formula, symmetry, case, experiment, method, remark, result
F4 Na1 Y1, R-3m, -, -, DFT (PBE), -, atomic volume 14.5 Å³/atom
Bi1 Co1 O2 S1, Pmm2, external pressure of 3 GPa, -, rev-vdW-DF2, -, computed VBM–CBM gap 0.00 eV
Ge1 O4 Zr1, Pc, in the unit cell of HfZrO4, -, RPBE, -, conduction-band effective mass 0.97 m_0
O1 V1, I4/mmm, external pressure of 4 GPa, O1 V1 (Fm-3m) at ambient pressure: volume = 8.57 Å³/atom (diffraction), MACE-MPA-0 (machine-learned potential), -, atomic volume 10.7 Å³/atom
VCuCl2F, C2/m, at 3 GPa, -, DFT (r2SCAN), -, maximum first-shell bond length around copper 2.383 Å; volume change -5.340 %
Al1 C2 Ga1 Mn4, P-6m2, -, -, MACE-MPA-0 (machine-learned potential), -, elastic stiffness coefficient c44 78.20 GPa; Poisson's ratio from the Hill-averaged bulk and shear moduli 0.223; polycrystalline P-wave velocity 6.024 km s⁻¹; transverse wave speed c_T in a polycrystalline solid 3.596 km s⁻¹; Debye temperature from elastic constants 534.2 K
Al4 Cu3 Li1 O8, C2, -, -, SevenNet-l3i5 (machine-learned potential), -, modulus of rigidity (Hill average) 35.83 GPa; Young's modulus E in the Hill approximation 94.82 GPa; Poisson's ratio from the Hill-averaged bulk and shear moduli 0.323; polycrystalline P-wave velocity 5.977 km s⁻¹; transverse wave speed c_T in a polycrystalline solid 3.056 km s⁻¹; Debye temperature from elastic constants 448.6 K
Ge5 Sn1, Imm2, -, -, TPSS, -, computed VBM–CBM gap 0.00 eV
Ag1 Cu2 In1, F-43m, external pressure of 4 GPa, -, DFT (LDA), -, "near-Fermi-level density of states (DOS, window half-width ≈ 0.2 eV) 0.264 states/eV per atom; average electron speed at the Fermi level 12.92 10⁵ m/s"
HfO2, Pca21, "+1.6% uniaxial strain along [010], other dimensions held", -, DFT (PBEsol), -, hole effective mass (harmonic mean over directions) 1.808 m_0; strain-induced change in total energy 3.308 meV/atom; uniaxial tensile stress (negative in compression) 6.550 GPa
ZrSeTe, -, "sheet, +1.5% biaxial strain in its plane", -, DFT (r2SCAN), doubtful, EA 4.88 eV
Ga2 Se1 Te1, -, "2D sheet, uniaxial ΔL/L_0 = +2% along the in-plane direction orthogonal to a shortest lattice vector", -, HSE06@PBE, doubtful, ionization potential (IP) 5.90 eV
stannite Cu2HgSnSe4, I-42m, -, -, PET-MAD-S 1.6 (machine-learned potential), -, E_form -0.33 eV per atom
Al3 As2 Ga1 Sb2, Pm, +2% [010] uniaxial strain, -, DFT (PBEsol), -, computed min. direct gap 0.273 eV
Mn3Ni3SbP2, P-6, +1.2% biaxial strain in the (0001) plane, -, DFT (PBE), -, lattice strain Δd/d_0 of the (0001) planes -1.623 %
Cd3 Pb1 Se2 Te2, Pm, biaxially strained by -0.8% in the (010) plane, -, DFT (PBE), -, maximum first-shell bond length around tellurium 3.129 Å; lattice strain Δd/d_0 of the (010) planes 0.799 %
Ba2 F10 Fe1 Hg2, C2/m, -, -, PBE+U, -, a-axis length 19.57 Å; b lattice parameter 6.946 Å; lattice parameter c 7.470 Å; lattice parameter β (conventional cell) 108.0 deg
B1 C2 V1, P63mc, -, -, r2SCAN+rVV10, -, atomic volume 9.0 Å³/atom
Pb1 Se1 Te1 Zn1, P3m1, -, -, GW (G0W0@PBE), -, computed VBM–CBM gap 1.02 eV
N1 Na1 O2, Imm2, -, volume = 13.83 Å³/atom (diffraction), PBE+D4, -, atomic volume 13.6 Å³/atom
As1 P1 Si2, -, "2D sheet, +2% in-plane biaxial strain", -, DFT (PBE), -, computed min. direct gap 1.707 eV
Eu6 Ni16 Si7, Fm-3m, -, -, PBE+U, -, a-axis length 11.93 Å
Al5 B1 N8 Y2, P3m1, -, -, DFT (PBE), -, conduction-band effective mass 0.33 m_0
C1 Nb1 P1 V1, P-6m2, biaxially strained by -0.8% in the (10-10) plane, -, MS2, "doubtful: the k-mesh, or the interpolation on it, may be too coarse", "near-Fermi-level density of states (DOS, window half-width ≈ 0.2 eV) 0.356 states/eV per atom"
Mg1 O2 Zn1, P3m1, biaxially strained by -2.25% in the (0001) plane, -, WC, -, atomic volume 11.6 Å³/atom
Al2 Ga1 In2 P5, R3m, biaxially strained by +1% in the (10-10) plane, -, DFT (PBEsol), -, conduction-band effective mass 0.12 m_0
O6 Pb1 Sr1 Ti2, Pmm2, -, -, WC, -, computed min. direct gap 2.189 eV
C2 Co1 N2 S2, -, "2D sheet, uniaxial ΔL/L_0 = +3% along the in-plane direction orthogonal to a shortest lattice vector", -, DFT (PBE), -, "maximum site-projected spin moment 0.780 μ_B; strain-induced change in total energy 7.601 meV/atom; in-plane uniaxial stress (+ tensile, − compressive) 3.039 N/m"
ZrNiSn, P-62m, -, "ZrNiSn (F-43m): Debye temperature = 398 K (from elastic constants, speeds of sound); ZrNiSn (half-Heusler, F-43m): Poisson's ratio = 0.249 (polycrystal, RUS)", SevenNet-0 (machine-learned potential), -, elastic stiffness coefficient c44 30.49 GPa; Poisson's ratio from the Hill-averaged bulk and shear moduli 0.407; polycrystalline P-wave velocity 4.368 km s⁻¹; transverse wave speed c_T in a polycrystalline solid 1.726 km s⁻¹; Debye temperature from elastic constants 221.9 K
In1 Sb1 Se1 Te2, R3m, -1.5% [1-100] uniaxial strain, -, DFT (LDA), -, computed VBM–CBM gap 0.00 eV
Ga1 In1 P1 Sb1, Pmm2, biaxially strained by -1% in the (001) plane, -, PET-OMAD-S (machine-learned potential), -, strain-induced change in total energy 1.172 meV/atom; mean in-plane stress σ_∥ (positive = tensile) -0.728 GPa
Cu2 Mn1 P1, I41/amd, -, -, DFT (PBE), -, a-axis length 3.523 Å; lattice parameter c 32.16 Å